Simulation summary

| formula | symmetry | system | functional | remark | result | expt. |
|---|---|---|---|---|---|---|
| Sr2NiTeO6 | I4/m | - | GGA-PBE | not the ground state | magnetic moment 0.20 μB per atom | - |
| Y3GaN4 | No. 156 | at 4 GPa | GW (G0W0@PBE) | - | calculated band gap Eg 1.56 eV | - |
| BaSrTi2O6 | No. 6 | at 2 GPa | PBEsol+U | doubtful | calculated Eg^dir 2.478 eV | BaSrTi2O6 (alloy, Pm-3m): smallest direct gap 3.96 eV (film, optical transmittance) |
| Ge3Si5 | No. 38 | +2% biaxial strain in the (100) plane | HSE06@PBE | - | calculated Eg^dir 0.946 eV | - |
| Mo3ReSe8 | No. 25 | - | GFN1-xTB (tight binding) | doubtful: it relaxed to a cell whose proportions differ from the given one's by over 8%; without LO-TO splitting | highest phonon wavenumber at q = 0 (without LO–TO splitting) 290 cm-1 | - |
| KAgI2 | No. 164 | - | GGA-PBEsol | - | heat of formation -0.93 eV/atom | - |
| Fe2AsBr | No. 187 | at 15 GPa | GGA-PBEsol | - | magnetic moment 0.58 μB per atom | - |
| Sn2S3Se | No. 6 | on the lattice of W2S3Se | DFT-LDA | - | N(E) within ~0.2 eV of EF 0.341 states/eV per atom | - |
| HfPtS4 | No. 10 | - | PBE0@PBE | - | calculated Eg^dir 2.432 eV | - |
| PbSi3C3Sn | P3m1 | +3% shear strain between [1-100] and [0001] | rVV10 | - | calculated band gap Eg 0.00 eV | - |
| Sr3CdF8 | No. 221 | - | GGA-PBEsol | - | relative permittivity εr (electronic contribution, averaged over directions) 2.388; directionally averaged long-wavelength refractive index 1.545; birefringence n∥ − n⊥ relative to the optic axis 0.000 | - |
| A15 Ti3Ir | - | - | LAK | - | N(E) within ~0.2 eV of EF 1.155 states/eV per atom | - |
| Co2RuSi | No. 225 | - | PBE+D2 | - | N(E) within ~0.2 eV of EF 1.210 states/eV per atom; ⟨vF⟩ 2.420 10⁵ m/s; spin polarisation in the vicinity of the Fermi level -54.18 %; maximum site-projected spin moment 1.398 μB | - |
| zinc-blende CdSe | - | - | PBE+D3(BJ) | - | V/N 28.7 A^3/atom | CdSe (P63mc): volume 28.05 Å³/atom (diffraction) |
| ZrPtGe | No. 216 | - | PW91 | - | me* 1.14 mₑ | - |
| SnSiO4 | No. 5 | - | GGA-PBE | - | me* 0.67 mₑ | - |